Task: estimate the DFT-HSE06 result for SnS2 (P-3c1).
Answer: calculated smallest direct gap 2.42 eV
As measured, SnS2 (P-3m1) has a smallest direct gap of 2.88 eV (optical measurement).

Task: estimate the DFT-HSE06 result for Hf3SiO8 (I-42m).
Answer: calculated smallest direct gap 6.57 eV

Task: estimate the DFT-HSE06 result for ordered TiRu2Sn0.5Si0.5 (#123).
Answer: calculated smallest direct gap 0.75 eV and calculated energy gap including spin-orbit interaction 0.71 eV

Q: What does DFT-HSE06 give for As1 Br3 Cd2 Cs2 (#115)?
A: The calculated smallest direct gap is 2.10 eV and the calculated energy gap including spin-orbit interaction is 1.83 eV.

Q: What does DFT-HSE06 give for Al1 Br4 I2 Ir1 (#15)?
A: The calculated smallest direct gap is 3.07 eV and the calculated energy gap including spin-orbit interaction is 2.76 eV.

Task: estimate the DFT-HSE06 result for H1 Se2 Y1 (#31).
Answer: calculated smallest direct gap 3.04 eV and calculated energy gap including spin-orbit interaction 2.94 eV

Task: estimate the DFT-HSE06 result for La2GaIrO6 (P21/c).
Answer: calculated smallest direct gap 3.14 eV and calculated energy gap including spin-orbit interaction 2.98 eV

Task: estimate the DFT-HSE06 result for thulium formate (#160) (remark: 4f levels left out).
Answer: calculated smallest direct gap 5.77 eV

Task: estimate the DFT-HSE06 result for TaS2I2 (C2/m).
Answer: calculated smallest direct gap 2.39 eV

Q: What does DFT-r2SCAN give for Ga1 Na1 Te2 (#1) (no spin)?
A: The calculated smallest direct gap is 0.82 eV.

Q: What does DFT-HSE06 give for Ba2 F2 Mg1 O2 (#139)?
A: The calculated smallest direct gap is 5.15 eV and the calculated energy gap including spin-orbit interaction is 4.88 eV.

Q: What does DFT-HSE06 give for As3 Os2 Se1 (#12)?
A: The calculated smallest direct gap is 0.97 eV and the calculated energy gap including spin-orbit interaction is 0.79 eV.